{"compound": "Hf2Nb3MoN6", "space_group": "Amm2", "system": "(001)-plane biaxial strain: -1%", "method": "MACE-MPA-0 (machine-learned potential)", "average volume per atom [Å3/atom]": 10.9}
{"compound": "CSi7", "space_group": "P-4m2", "method": "DFT-r2SCAN", "average volume per atom [Å3/atom]": 17.4}
{"compound": "calcium difluoride (CaF2)", "space_group": "P63/mmc", "system": "P = 8 GPa", "lab value": "CaF2 (Fm-3m) at ambient pressure: volume = 13.50 Å³/atom (100 K, diffraction)", "method": "DFT-PBEsol", "average volume per atom [Å3/atom]": 10.9}
{"compound": "TaMnPt2", "space_group": "I4/mmm", "method": "PET-OMat-S (machine-learned potential)", "average volume per atom [Å3/atom]": 15.3}
{"compound": "Ti3NiS6", "space_group": "R-3", "lab value": "volume = 16.95 Å³/atom (diffraction)", "method": "BEEF-vdW", "average volume per atom [Å3/atom]": 17.2}
{"compound": "TiRuPt2Si5", "space_group": "P3m1", "method": "DFT-PBEsol", "average volume per atom [Å3/atom]": 15.8}
{"compound": "NbTe4", "space_group": "P4/mcc", "system": "+0.75% biaxial strain in the (100) plane", "lab value": "unstrained NbTe4 (P4/mcc): volume = 27.67 Å³/atom (diffraction)", "method": "DFT-r2SCAN", "average volume per atom [Å3/atom]": 30.6}
{"compound": "AgCoCl3", "space_group": "Cmc21", "method": "r2SCAN+D3(BJ)", "average volume per atom [Å3/atom]": 23.4}
{"compound": "TiMo2Al2", "space_group": "P4/mbm", "method": "r2SCAN+SOC", "average volume per atom [Å3/atom]": 15.5}
{"compound": "In8Pb3", "space_group": "C2/m", "method": "DFT-r2SCAN", "average volume per atom [Å3/atom]": 27.8}
{"compound": "WRu3CoSi5", "space_group": "P4mm", "method": "PET-OMat-S (machine-learned potential)", "average volume per atom [Å3/atom]": 12.6}
{"compound": "Fr2Cu2Br3Cl3", "space_group": "R-3m", "method": "DFT-PBEsol", "average volume per atom [Å3/atom]": 25.6}
{"compound": "gurimite (barium orthovanadate)", "system": "(0001)-plane biaxial strain: -2%", "lab value": "unstrained Ba3V2O8 (R-3m): volume = 15.79 Å³/atom (diffraction)", "method": "DFT-r2SCAN", "average volume per atom [Å3/atom]": 15.5}
{"compound": "Ir8Cu", "space_group": "I4/mmm", "method": "GFN1-xTB (tight binding)", "average volume per atom [Å3/atom]": 15.3}
{"compound": "C9H8BrNO", "space_group": "P-1", "system": "P = 6 GPa", "lab value": "C9H8BrNO (P-1) at ambient pressure: volume = 10.67 Å³/atom (298 K, diffraction)", "method": "r2SCAN+D3(BJ)", "average volume per atom [Å3/atom]": 8.1}
{"compound": "Ga2AlB2As5", "space_group": "P1", "method": "DFT-r2SCAN", "average volume per atom [Å3/atom]": 18.9}